Crystal, Space group, Case, Functional, Remark, Computed smallest direct gap [eV], experiment
ZnHg2Cd2Te5, Imm2, -, PBE+D3, doubtful: the gap is so narrow that the bands may be crossed or inverted, 0.106, -
ordered Sc0.5Al0.5N, P3m1, uniaxial strain ε = +1.5% along [0001], GW (G₀W₀@PBE), -, 4.386, -
Zr2PbSrO6, I-42m, -3% equibiaxial strain in (001), HSE03, -, 4.295, -
ScGe2NbO6, Amm2, -1% biaxial strain in the (001) plane, DFT-PBEsol, -, 2.847, -
Ca6SnGeO2, P4/mmm, +1.2% biaxial strain in the (001) plane, DFT (r2SCAN), doubtful: the gap is so narrow that the bands may be crossed or inverted, 0.021, -
Zr2HfBa3O9, Cmmm, -, DFT-PBE, -, 3.534, -
B2Al4PAs5, Cm, -, DFT-PBEsol, -, 0.213, -
WSeTe, P63mc, -, HSE03, -, 1.555, -
AlBN2, P3m1, -, DFT-PBE, -, 4.891, -
ordered Ge1.5Si1.5N4, Pm, -1% equibiaxial strain in (001), mBJ, -, 4.394, -
3R-InAgO2, -, -2.4% equibiaxial strain in (10-10), HSE06+D4, -, 2.765, "unstrained InAgO2 (3-layer polytype, R-3m): smallest direct gap = 3.0 eV (powder, diffuse reflectance)"
ZnCd5O6, P-3m1, -, HSE03, "doubtful: the step to a band edge, which was taken from another method's bands, may not hold here", 0.878, -
BeSiAs2, R3m, -, HSE03, -, 0.825, -
wurtzite MgS, -, -, HSE06@PBE, -, 4.364, -
InSbOF5, C2/m, -, HSE06@PBE, -, 1.790, -
Cd4SSe2Te, P3m1, +0.5% biaxial strain in the (0001) plane, hybrid DFT (HSE06), -, 0.656, -
C, Fd-3m, -, GW (G₀W₀@PBE), -, 7.391, "smallest direct gap = 7.3 eV (diamond, 298 K)"
TiS2, Pca21, -, DFT-PBE, -, 0.516, -
Al3GaP2As2, Pm, -1% equibiaxial strain in (001), DFT-PBE, -, 1.367, -
Th2N2BrCl, P21/m, -1.5% equibiaxial strain in (001), PBE0, -, 4.520, -
ZnK6S4, P63mc, -, HSE06@PBE, -, 3.049, -
Ti2ZrBa3O9, Pmm2, "(001)-plane biaxial strain: +3.6%, cell clamped out of plane", DFT-PBE, -, 2.414, -
Sc2Y2La2O9, P3m1, fixed La2Y2Lu2O9 cell, HSEsol, -, 4.464, -
SnHfSr2O6, C2/m, external pressure of 3 GPa, DFT-PBE, -, 4.117, -